Crystal & Space group & Method & Remark & Result & lab value \\
\hline
platinum (Pt) & Fm-3m & B3LYP & - & volume per atom 16.1 Å3/atom & volume = 15.09 Å³/atom (diffraction) \\
L12 LuPt3 & - & r2SCANh & - & lattice constant a 4.043 Å & a = 4.027 Å (diffraction) \\
Ta4AlC3 & P63/mmc & BLYP & without LO-TO splitting & highest phonon wavenumber at q = 0 (without LO–TO splitting) 638 cm⁻¹ & highest zone-centre phonon = 685 cm⁻¹ (α, highest Raman-active mode, E1g, Raman spectroscopy) \\
β-GaS & P63/mmc & B3LYP & it relaxed far from the starting structure & volume per atom 32.7 Å3/atom & volume = 21.57 Å³/atom (diffraction) \\